DFT results

Zn2SnTe2Se2 in P2, #3; DFT-LDA; V/N: 26.8 Å^3/atom
Ga4SiGeSe2 in I-4; DFT (PBEsol) (remark: doubtful); direction-averaged optical dielectric constant: 14.15; n_avg (long-wavelength limit, mean over directions): 3.762
WZr2TiN2 in Amm2, #38; MS0; density of electronic states g(E) within roughly 0.2 eV on either side of the Fermi level: 0.542 states/eV per atom
K2YBiS4 in P2/m, #10, under uniaxial strain of +2.25% in the [100] direction; r2SCAN meta-GGA; V/N: 26.9 Å^3/atom
BaPd2 in P6/mmm, #191; r2SCAN meta-GGA; heat of formation: -0.51 eV/atom
Hf2RuRh in P4/mmm, #123; HSE06 hybrid DFT; calculated energy band gap: 0.00 eV
MgPd5 in P-62m, on the lattice of RuPd5; SevenNet-0 (machine-learned potential) (remark: without LO-TO splitting); highest-frequency Γ mode without LO–TO splitting: 226 cm⁻¹
Cu3S in Cmcm, #63; r2SCAN meta-GGA (remark: doubtful: it relaxed to a cell whose proportions differ from the given one's by over 8%); density of electronic states g(E) within roughly 0.2 eV on either side of the Fermi level: 0.388 states/eV per atom
TiSi2C3 in P63mc, +1% uniaxial strain along [0001]; r2SCAN meta-GGA; ΔE vs. the undeformed cell: 1.397 meV per atom; tension-positive uniaxial stress: 4.079 GPa
SrCa5O6 in C2/m, #12, biaxially strained by -0.5% in the (001) plane; SevenNet-0 (machine-learned potential); V/N: 14.6 Å^3/atom
ordered Na0.5Li0.5AuF4 in C2/m, #12; DFT (PBEsol) (remark: doubtful: the cell and its end members may not have kept one structure); mixing enthalpy with respect to C2/m LiAuF4 and C2/m NaAuF4: 5.288 meV per atom
RbBe2F5 in C2, #5, +6.75% [001]/[010] shear strain; DFT (PBEsol); ΔE vs. the undeformed cell: 2.439 meV per atom; shear stress: 0.825 GPa
ordered Hg0.5Zn0.5S0.75Te0.25 in P3m1, #156; DFT (PBEsol); bulk modulus K: 58 GPa
IrPdNi2Si2 in P4mm; PBEsol+DMFT; largest long-lived d-shell local moment in the paramagnetic state: 0.032 μ_B; largest instantaneous d-shell magnetic moment: 0.958 μ_B; m*/m_band: 1.132
NbSiSe in P4/nmm, #129; PBEsol+DMFT; largest long-lived d-shell local moment in the paramagnetic state: 0.092 μ_B; largest instantaneous d-shell magnetic moment: 1.704 μ_B; m*/m_band: 1.095
Zr3SSeTe4 in P3m1; BEEF-vdW; V/N: 30.5 Å^3/atom
PbLaKSeTe2 in Cmcm, #63, in the PbLaAgSeTe2 lattice; r2SCAN meta-GGA; mean nearest-neighbour distance: 3.012 Å; ⟨d⟩ from the K site to its 4 NNs: 2.996 Å
CuGaSn in F-43m, #216; r2SCAN meta-GGA; heat of formation: 0.00 eV/atom
NiSi in C2/m, on the lattice of PtSi; r2SCAN meta-GGA; density of electronic states g(E) within roughly 0.2 eV on either side of the Fermi level: 0.469 states/eV per atom; average Fermi velocity: 6.841 10⁵ m/s; intraband plasma frequency ω_p (isotropic average): 6.115 eV; directionally averaged resistivity–mean free path product: 9.824 10⁻¹⁶ Ω m²; vs experiment: unstrained NiSi (Pnma): plasma energy = 3.8 eV (Drude fit to optical constants)
CaAu2Si2 in Fmmm, #69; r2SCAN meta-GGA; density of electronic states g(E) within roughly 0.4 eV on either side of the Fermi level: 0.280 states/eV per atom
ordered CuBS0.5TeSe0.5 in C2, #5; r2SCAN+D3(BJ) (remark: doubtful: it includes the strain energy of another functional's geometry); mixing enthalpy with respect to C2 Cu2B2SSe3 and C2 Cu2B2STe3: 20.36 meV per atom
RhCu in P4mm, on the lattice of PtCu; BLYP; density of electronic states g(E) within roughly 0.2 eV on either side of the Fermi level: 1.470 states/eV per atom
CoAsO4 in C2/m, -1.2% biaxial strain in the (100) plane; r2SCAN+rVV10; ΔE vs. the undeformed cell: 5.148 meV per atom; mean biaxial stress (tension positive): -6.857 GPa
RbKPdH2 in I4mm; r2SCAN meta-GGA; hole eff. mass (directional harmonic avg.): 1.431 mₑ
Ta4Nb2C3 in P31m, #157; TM; heat of formation: -0.66 eV/atom
ScTiRh in P4/nmm, #129; DFT (PBEsol); heat of formation: -0.59 eV/atom
eta-AuSn4 in Ccce, #68, +1.6% biaxial strain in (010), no Poisson relaxation; SevenNet-l3i5 (machine-learned potential); softest optical mode frequency at q = 0 (negative if unstable): 23.71 cm⁻¹
YTiIr2 in P4/mmm, #123; DFT (PBEsol); ρ(300 K): 32.4 micro-ohm cm
Cd3Be4S6Se in R3m, #160; r2SCAN meta-GGA; hole eff. mass (directional harmonic avg.): 0.690 mₑ
BaLaTe2 in R-3m, #166, biaxially strained by +2% in the (0001) plane; r2SCAN meta-GGA; V/N: 39.0 Å^3/atom
NiSbTe in Pmn21, #31; r2SCAN meta-GGA; V/N: 22.0 Å^3/atom
Sc2RuPd in Fm-3m, #225; r2SCAN meta-GGA; ρ(300 K): 5.0 micro-ohm cm